Calculated properties

compound, space group, system, method, remark, result, measured
GeSiO4, P321, "P321-type order, 25% pairs of dissimilar atoms", r²SCAN, -, energy relative to the P63 order -8.655 meV/atom, -
lithium cobalt phosphate, Pnma, [010] axis strained uniaxially by +3%, DFT-LDA, -, largest spin moment on one atom 2.562 μB, "unstrained LiCoPO4 (olivine, orthorhombic, Pnma): ordered moment 3.54 μB (single crystal, for Co, 2 K, single-crystal neutron diffraction)"
SnMoSe4, -, "sheet, +2.4% uniaxial strain in its plane, at right angles to a shortest lattice vector", GGA-PBE, -, transverse strain in the plane -0.882 %, -
Ge5SSeTe3, Cm, [010] axis strained uniaxially by +2%, DFT-LDA, doubtful: the gap is so narrow that the bands may be inverted, mean electron mass 0.15 electron masses, -